First-principles data

According to HSE, Cd2TeSO8 (space group P-4m2) has a calculated lowest direct band-gap energy E_dir of 3.919 eV.

At the MACE-MPA-0 (machine-learned potential) level, Mo₂NbW (space group Fm3̄m) shows a lowest ω_opt(Γ) (< 0 if imaginary) of 174.2 cm⁻¹.

At the r²SCAN level, Co₂FeMnPd₈ (space group P3̄1m) shows a magnetic moment per atom of 1.1 μB/atom.

According to GGA-PBEsol, chalcopyrite CdGeP₂ (+2.4% biaxial strain in the (110) plane) has a volume per atom of 23 Å³/atom. Experiment gives unstrained CdGeP2 (I-42d) a volume of 22.15 Å³/atom (diffraction).